{"compound": "BaPd2Cu3", "space_group": "P6/mmm", "system": "neutral Cu vacancy, 36-atom cell", "method": "r2SCAN meta-GGA", "mean outward NN displacement Δr around the defect [Å]": 0.091, "displacement d_max of the most displaced host atom [Å]": 0.181}
{"compound": "CoAu2Zn5", "space_group": "No. 139", "system": "(100) surface, 5.9 Å slab", "method": "HSE06 hybrid DFT", "computed E_gap [eV]": 0.00}
{"compound": "Zr2CoGa", "space_group": "No. 11", "system": "(100) surface, 10.2 Å slab", "method": "r2SCAN meta-GGA", "work function Φ [eV]": 3.71}
{"compound": "TaNbV2O10", "space_group": "No. 1", "system": "neutral O vacancy defect (site 8 of 10), 28-atom host supercell", "method": "r2SCAN+D3(BJ)", "total spin magnetic moment of the cell [μB]": 2, "largest atomic spin magnetic moment [μB]": 0.776}
{"compound": "Pt5SSe8Te", "space_group": "No. 156", "system": "neutral antisite S on the Pt sublattice (site 1 of 5), 45-atom host supercell", "method": "GFN1-xTB (tight binding)", "density of electronic states g(E) within roughly 0.4 eV on either side of the Fermi level [states/eV per atom]": 0.288}
{"compound": "Ru9Ir7", "space_group": "No. 156", "method": "rev-vdW-DF2", "density of electronic states g(E) within roughly 0.4 eV on either side of the Fermi level [states/eV per atom]": 0.937}
{"compound": "TiMo3W2PtAl", "space_group": "No. 6", "method": "EAM (force field)", "bulk elastic modulus [GPa]": 242}
{"compound": "Ni5Al", "space_group": "P-62m", "system": "(10-10) surface, 7.4 Å film", "method": "r2SCAN+rVV10", "work function Φ [eV]": 4.40}
{"compound": "LaPd2Au", "space_group": "Pmma", "system": "(001) surface, 6.8 Å film", "method": "r2SCAN meta-GGA", "mean nearest-neighbour distance [Å]": 2.763, "geometric slab thickness excluding atomic radii [Å]": 5.028, "minimum distance between any two atoms [Å]": 2.702}
{"compound": "TiNbAl2", "space_group": "No. 119", "method": "vdW-DF3-opt1", "density of electronic states g(E) within roughly 0.4 eV on either side of the Fermi level [states/eV per atom]": 0.667}
{"compound": "YGa6Al", "space_group": "No. 123", "system": "neutral Ga vacancy defect (site 1 of 2), 64-atom host supercell", "method": "DFT (PBEsol)", "density of electronic states g(E) within roughly 0.4 eV on either side of the Fermi level [states/eV per atom]": 0.409}
{"compound": "Nb2B3", "space_group": "No. 15", "system": "Hf substitutional on Nb (12-fold site), 1 in every 20 substituted", "method": "DFT (PBEsol)", "density of electronic states g(E) within roughly 0.4 eV on either side of the Fermi level [states/eV per atom]": 0.276}
{"compound": "Zr2Sn3S5Se5", "space_group": "No. 8", "method": "HISS", "computed E_gap [eV]": 0.96}
{"compound": "M-type GdTaO4", "space_group": "C2/c", "system": "Cl substituting for O (4-fold site), 1 in 16", "method": "r2SCAN meta-GGA", "remark": "doubtful: it includes the strain energy of another functional's geometry", "substitutional energy [eV]": 5.48}
{"compound": "Zr2Ti4CrN7", "space_group": "No. 139", "system": "vanadium substitutional on Ti (site 2 of 2), with 25% vanadium", "method": "AM05", "remark": "not the ground state", "density of electronic states g(E) within roughly 0.4 eV on either side of the Fermi level [states/eV per atom]": 0.485, "DOS spin polarization near E_F [%]": 3.59, "total spin magnetic moment of the cell [μB]": 2.429, "largest atomic spin magnetic moment [μB]": 2.177}
{"compound": "Rb2CaZn2S4", "space_group": "C2/m", "method": "HSE06 hybrid DFT", "formation enthalpy [eV/atom]": -1.39}
{"compound": "TaV3Te8", "space_group": "P-6m2", "system": "Sb substituting for Te (site 4 of 4), 1 in 24", "method": "r2SCAN+rVV10", "remark": "doubtful: it includes the strain energy of another functional's geometry", "substitutional energy [eV]": 0.83}
{"compound": "BaPt2Zn2", "space_group": "No. 139", "system": "(100) surface, 6.5 Å slab", "method": "HSE12s", "remark": "doubtful", "density of electronic states g(E) within roughly 0.2 eV on either side of the Fermi level [states/eV per atom]": 0.264}
{"compound": "TbAgTe2", "space_group": "No. 113", "system": "(100) surface, 13.9 Å slab", "method": "DFT (PBEsol)", "remark": "not the ground state", "largest atomic spin magnetic moment [μB]": 5.816}
{"compound": "Si3C2Ge", "space_group": "No. 31", "system": "(100) surface, 6.2 Å slab", "method": "DFT-LDA", "electron affinity (EA) [eV]": 4.67}
{"compound": "FeB", "space_group": "No. 63", "method": "MS-B86bl", "density of electronic states g(E) within roughly 0.2 eV on either side of the Fermi level [states/eV per atom]": 0.630, "Fermi velocity averaged over the Fermi surface [10⁵ m/s]": 3.174, "DOS spin polarization near E_F [%]": -37.97, "largest atomic spin magnetic moment [μB]": 1.446, "experiment": "FeB (Pnma): ordered moment = 1.1 μB (for Fe, 4 K, magnetisation)"}
{"compound": "Ca2LaGa6", "space_group": "P-31m", "system": "neutral Ca vacancy, 54-atom cell", "method": "r2SCAN meta-GGA", "remark": "doubtful", "density of electronic states g(E) within roughly 0.4 eV on either side of the Fermi level [states/eV per atom]": 0.436}
{"compound": "Sr4PbS5", "space_group": "No. 139", "system": "(100) surface, 4.2 Å slab", "method": "PET-MAD-S 1.6 (machine-learned potential)", "E_surf [J/m²]": 0.69}
{"compound": "PbSbO2I", "space_group": "No. 11", "method": "HSE06 hybrid DFT", "remark": "doubtful", "average electron effective mass [m₀]": 0.71}